At the MACE-MPA-0 (machine-learned potential) level, cubic InNa (space group Pm-3m) shows an energy of formation of -0.08 eV/atom. At the DFT-PBEsol level, orthorhombic HfN3RuTi (space group Imm2) shows a density of states within about 0.2 eV of the Fermi level of 0.383 states/eV per atom. According to HSE06@PBE, ilmenite-type calcium metastannate (at 12 GPa) has a theoretical band gap of 5.17 eV. Measurements on CaSnO3 (R-3) at ambient pressure find a band gap of 4.4 eV (powder, optical absorption). According to DFT-PBEsol, monoclinic MgO3Zn2 (space group Cm) has an energy of formation of -1.89 eV/atom. At the DFT-PBEsol level, cubic InIrMnNi (space group F-43m) shows a density of states within about 0.2 eV of the Fermi level of 0.637 states/eV per atom, a mean Fermi velocity of 3.867 10⁵ m/s, a spin polarisation near the Fermi level of -25.23 % and a largest spin moment on one atom of 3.432 μB. At the MACE-MPA-0 (machine-learned potential) level, AgAs2 (space group I4/mcm) shows a volume of 19.8 Å³/atom. According to DFT-PBE, tetragonal ordered Zr0.5Ti0.5Se2 (space group P-4m2) (remark: doubtful) has a density of states within about 0.2 eV of the Fermi level of 0.113 states/eV per atom. According to DFT-PBE, cubic ordered Ta0.25Nb0.75 (space group Fm-3m) has a volume of 18.2 Å³/atom.